Calculated properties

We ran HISS on As substituting for P in GaPO2S2 (P1) (1 in 6) and found that its computed largest spacing between adjacent energy levels near the Fermi level is 4.535 eV and its computed energy gap between occupied and unoccupied states is 4.535 eV.

When a lead dopant on an yttrium site in AlYN2 (No. 33) (1 in every 8 substituted) is calculated with PBEsol (remark: doubtful), the computed largest spacing between adjacent energy levels near the Fermi level is 1.048 eV.

When a barium dopant on a potassium site in ZnK2O2 (No. 72) (1 in every 12 substituted) is calculated with PBEsol, the computed largest spacing between adjacent energy levels near the Fermi level is 1.912 eV and the computed energy gap between occupied and unoccupied states is 0.000 eV.

When an iodine dopant on a selenium site (next to 1 As and 1 Se) in arsenic pentaselenide (As2Se5) (No. 43) (1 in every 20 substituted) is calculated with HSE06 (remark: doubtful: a missing or small moment may come from starting with too little spin, or none), the computed largest spacing between adjacent energy levels near the Fermi level is 1.173 eV, the computed energy gap between occupied and unoccupied states is 0.000 eV, the net spin magnetization integrated over the cell is 0.000 μB and the maximum atom-resolved spin moment is 0.000 μB.

We ran AM05 on a neutral phosphorus vacancy in ThP2S6 (No. 84) (36-atom host supercell) (remark: doubtful) and found that its computed largest spacing between adjacent energy levels near the Fermi level is 1.169 eV.

We ran r2SCAN on Bi4Sb2SeTe8 (No. 156) and found that its computed largest spacing between adjacent energy levels near the Fermi level is 0.456 eV and its computed energy gap between occupied and unoccupied states is 0.456 eV.

We ran HSE06 on a lead dopant on an indium site in In2GeSiO7 (No. 8) (1 in every 6 substituted) and found that its computed largest spacing between adjacent energy levels near the Fermi level is 1.899 eV, its computed energy gap between occupied and unoccupied states is 0.926 eV, its net spin magnetization integrated over the cell is 1 μB and its maximum atom-resolved spin moment is 0.215 μB.

When a titanium dopant on a zinc site (site 4 of 4) in 8H-zinc sulfide (1 in every 24 substituted) is calculated with r2SCANh (remark: doubtful), the computed largest spacing between adjacent energy levels near the Fermi level is 1.661 eV. As measured, undoped ZnS (8H, P63mc) has a band gap of 3.83 eV.

We ran HSE06 on P substituting for S in CuHfNS (R-3m) (1 in 8) and found that its computed largest spacing between adjacent energy levels near the Fermi level is 1.177 eV and its computed energy gap between occupied and unoccupied states is 0.000 eV.

We ran DSH on an arsenic dopant on a nitrogen site in magnesium germanium nitride (MgGeN2) (No. 122) (1 in every 20 substituted) and found that its computed largest spacing between adjacent energy levels near the Fermi level is 3.483 eV and its computed energy gap between occupied and unoccupied states is 3.483 eV. In experiments on MgGeN2 (Pna21), the band gap is 4.28 eV (film, optical transmittance).

We ran r2SCAN on a silicon dopant on an arsenic site in CsAsH (No. 12) (1 in every 12 substituted) and found that its computed largest spacing between adjacent energy levels near the Fermi level is 0.658 eV and its computed energy gap between occupied and unoccupied states is 0.658 eV.

When an aluminum dopant on a germanium site (next to 3 S and 3 Te) in SnGe2STe2 (No. 156) (1 in every 8 substituted) is calculated with LDA, the computed largest spacing between adjacent energy levels near the Fermi level is 0.449 eV and the computed energy gap between occupied and unoccupied states is 0.000 eV.

When a selenium dopant on an oxygen site (next to 1 W) in tungsten trioxide (WO3) (No. 185) (1 in every 18 substituted) is calculated with r2SCAN (remark: doubtful), the computed largest spacing between adjacent energy levels near the Fermi level is 0.887 eV. In the lab, undoped WO3 (phase not stated) shows a band gap of 2.8 eV (indirect, approximate).

We ran PBEsol on SnCd2GeP4 (No. 82) and found that its computed largest spacing between adjacent energy levels near the Fermi level is 0.597 eV and its computed energy gap between occupied and unoccupied states is 0.597 eV.

When neutral gold on the cesium site in AuCsTe (No. 51) (24-atom host supercell) is calculated with HSE06, the computed largest spacing between adjacent energy levels near the Fermi level is 2.193 eV and the computed energy gap between occupied and unoccupied states is 2.193 eV.

When MgAl10O16 (R3m) is calculated with GW (G0W0@r2SCAN), the computed largest spacing between adjacent energy levels near the Fermi level is 7.585 eV and the computed energy gap between occupied and unoccupied states is 7.585 eV.

When C substituting for Ga in Ga2S2Te (I41md) (1 in 16) is calculated with HSEsol, the computed largest spacing between adjacent energy levels near the Fermi level is 1.124 eV, the computed energy gap between occupied and unoccupied states is 1.124 eV, the net spin magnetization integrated over the cell is 1 μB and the maximum atom-resolved spin moment is 0.273 μB.

We ran HSE06 on a germanium dopant on a copper site in CuAu-ordered copper indium sulfide (1 in every 8 substituted) and found that its computed largest spacing between adjacent energy levels near the Fermi level is 1.124 eV and its computed energy gap between occupied and unoccupied states is 0.000 eV. As measured, undoped CuInS2 (chalcopyrite, I-42d) has a band gap of 1.53 eV.

We ran PBEsol on Zn2Cd2S3Se (No. 160) and found that its computed largest spacing between adjacent energy levels near the Fermi level is 1.080 eV and its computed energy gap between occupied and unoccupied states is 1.080 eV.

We ran RS-DDH on a neutral bromine vacancy in BeCsBr3 (No. 160) (35-atom host supercell) (remark: doubtful) and found that its computed largest spacing between adjacent energy levels near the Fermi level is 3.781 eV.

We ran HSE06 on a neutral O vacancy (site 1 of 4) in monazite-type CaSO4 (P21/c) (24-atom cell) and found that its computed largest spacing between adjacent energy levels near the Fermi level is 6.693 eV and its computed energy gap between occupied and unoccupied states is 6.693 eV.

We ran HSE06 on a mercury dopant on an indium site in InBiAg2S4 (No. 31) (1 in every 4 substituted) (remark: doubtful: a hybrid seldom loses a moment, so this one has probably kept a false state from its start) and found that its computed largest spacing between adjacent energy levels near the Fermi level is 1.855 eV, its computed energy gap between occupied and unoccupied states is 0.000 eV, its net spin magnetization integrated over the cell is 0.000 μB and its maximum atom-resolved spin moment is 0.000 μB.

We ran TASK on Mg4STe3 (No. 25) and found that its computed largest spacing between adjacent energy levels near the Fermi level is 3.667 eV and its computed energy gap between occupied and unoccupied states is 3.667 eV.

When Ir substituting for Si in SrSiO3 (Pm-3m) (1 in 8) is calculated with vdW-DF-C09, the computed largest spacing between adjacent energy levels near the Fermi level is 2.152 eV and the computed energy gap between occupied and unoccupied states is 0.000 eV.

We ran HSE06 on Cd3ZnO4 (Cmmm) and found that its computed largest spacing between adjacent energy levels near the Fermi level is 0.918 eV and its computed energy gap between occupied and unoccupied states is 0.918 eV. In experiments on Cd3ZnO4 (alloy, Fm-3m), the optical gap is 2.8 eV.

When a neutral oxygen self-interstitial in zinc oxide (ZnO) (No. 156) (30-atom host supercell) is calculated with DD-RSH-CAM, the computed largest spacing between adjacent energy levels near the Fermi level is 3.841 eV and the computed energy gap between occupied and unoccupied states is 3.841 eV. Measurements on undoped ZnO (wurtzite, P63mc) find a band gap of 3.2 eV.

When a neutral sulfur self-interstitial in AlGaSeS (No. 156) (36-atom host supercell) is calculated with DD-r2SCANH+SOC, the computed largest spacing between adjacent energy levels near the Fermi level is 2.197 eV and the computed energy gap between occupied and unoccupied states is 2.197 eV.

When kesterite copper zinc germanium sulfide is calculated with HSE06, the computed largest spacing between adjacent energy levels near the Fermi level is 1.950 eV and the computed energy gap between occupied and unoccupied states is 1.950 eV. Experimentally, it has a band gap of 2.25 eV (single crystal, spectroscopic ellipsometry at room temperature).

We ran HSE06 on a selenium dopant on a tellurium site (site 1 of 2) in CdMgTe2 (No. 26) (dopant: Se, 3.12%) and found that its computed largest spacing between adjacent energy levels near the Fermi level is 2.322 eV and its computed energy gap between occupied and unoccupied states is 2.322 eV.

When Zn4SSe3 (No. 115) is calculated with r2SCAN, the computed largest spacing between adjacent energy levels near the Fermi level is 2.006 eV and the computed energy gap between occupied and unoccupied states is 2.006 eV.

When triclinic W2La2O9 is calculated with HISS, the computed largest spacing between adjacent energy levels near the Fermi level is 5.379 eV and the computed energy gap between occupied and unoccupied states is 5.379 eV.

We ran LDA on a neutral tin vacancy in SnCa3F2 (No. 63) (24-atom host supercell) and found that its computed largest spacing between adjacent energy levels near the Fermi level is 0.314 eV and its computed energy gap between occupied and unoccupied states is 0.000 eV.